monoclinic HfZr2N3 (hafnium zirconium nitride) in Cm (+1.2% [001] uniaxial strain) was studied in DFT-PBEsol, where its atomic volume equals 11.7 Å^3/atom. trigonal cesium antimony chloride in P321 was studied in DFT-PBEsol, where its atomic volume equals 32.3 Å^3/atom. In experiments on it, the volume is 33.68 Å³/atom (diffraction). Within SevenNet-l3i5 (machine-learned potential), orthorhombic LaAu intermetallic in Cmcm (pressure: 2 GPa) is found to have an atomic volume of 27.3 Å^3/atom. Within BLYP, B1-molybdenum mononitride in Fm-3m is found to have an atomic volume of 10.7 Å^3/atom. Experiment gives MoN (P63mc) a volume of 10.01 Å³/atom (diffraction). Within PET-OMat-S (machine-learned potential), rhombohedral BiPCr2O6 in R3 (remark: not the ground state) is found to have an atomic volume of 12.8 Å^3/atom. Within DFT-PBEsol, orthorhombic Cu6PbGa intermetallic in Pmm2 is found to have an atomic volume of 13.5 Å^3/atom. orthorhombic Zr3GeO8 in Immm (-1% [010] uniaxial strain) was studied in DFT-PBE, where its atomic volume equals 12.2 Å^3/atom. In the lab, unstrained Zr3GeO8 (I-42m) shows a volume of 10.91 Å³/atom (diffraction). Within DFT-PBEsol, trigonal HgZn3S2Te2 in P3m1 (-2% isotropic strain within the (0001) plane) is found to have an atomic volume of 24.4 Å^3/atom. Within MACE-MPA-0+D3(BJ) (machine-learned potential), WMo3Se3S3Te2 in Pm is found to have an atomic volume of 20.7 Å^3/atom. GaAlAsP in Cm (-1.5% uniaxial strain along [100]) was studied in DFT-PBEsol, where its atomic volume equals 21.3 Å^3/atom. Within MACE-MPA-0 (machine-learned potential), orthorhombic Bi2Ga2Al2S9 (bismuth gallium aluminum sulfide) in Pbam is found to have an atomic volume of 23.6 Å^3/atom. Within DFT-PBEsol, rhombohedral CdInAlO4 (cadmium indium aluminum oxide) in R3m (+1.6% isotropic strain within the (11-20) plane) is found to have an atomic volume of 12.5 Å^3/atom. tetragonal ordered Hf0.75Zr0.25O2 in P-4m2 was studied in MACE-MPA-0 (machine-learned potential), where its atomic volume equals 11.4 Å^3/atom. Within DFT-PBE, rock-salt lead telluride is found to have an atomic volume of 35.3 Å^3/atom. In experiments on it, the volume is 29.18 Å³/atom (diffraction). Ru2GeSi in P21 was studied in DFT-r2SCAN, where its atomic volume equals 13.7 Å^3/atom. Within SevenNet-l3i5 (machine-learned potential), L12 Pt3Ga is found to have an atomic volume of 15.4 Å^3/atom. Experimentally, Pt3Ga (P4/mbm) has a volume of 14.76 Å³/atom (diffraction). Within SevenNet-0 (machine-learned potential), tetragonal La2Co3AuSi4 (lanthanum cobalt gold silicide) in P-4m2 is found to have an atomic volume of 16.9 Å^3/atom. monoclinic TaSbO5 in P2/m was studied in MACE-MPA-0 (machine-learned potential) (remark: doubtful), where its atomic volume equals 14.3 Å^3/atom. Within PET-OMAD-S (machine-learned potential), monoclinic SnSi2N4 in P21/m is found to have an atomic volume of 12.4 Å^3/atom. γ-Cu3Sn in Fm-3m (pressure: 3 GPa) was studied in DFT-PBE, where its atomic volume equals 14.3 Å^3/atom. When Cu3Sn (Cmcm) at ambient pressure is measured, the volume is 14.27 Å³/atom (293 K, diffraction). B2 nickel monoaluminide in Pm-3m (pressure: 12 GPa) was studied in PET-MAD-S 1.6 (machine-learned potential), where its atomic volume equals 10.9 Å^3/atom. When NiAl (Pm-3m) at ambient pressure is measured, the volume is 11.96 Å³/atom (diffraction). Within DFT-r2SCAN, monoclinic Sc2RuFeO6 (scandium ruthenium iron oxide) in C2/m is found to have an atomic volume of 11.9 Å^3/atom. hexagonal TlSe (thallium monoselenide) in P63/mmc (hexagonal wurtzite as starting point) was studied in DFT (LDA), where its atomic volume equals 30.8 Å^3/atom. As measured, TlSe (I4/mcm) has a volume of 28.02 Å³/atom (diffraction). Within PBE+D3(BJ), tetragonal ordered ZnSe0.8Te0.2 in I-4m2 (+2% isotropic strain within the (100) plane) is found to have an atomic volume of 24.6 Å^3/atom.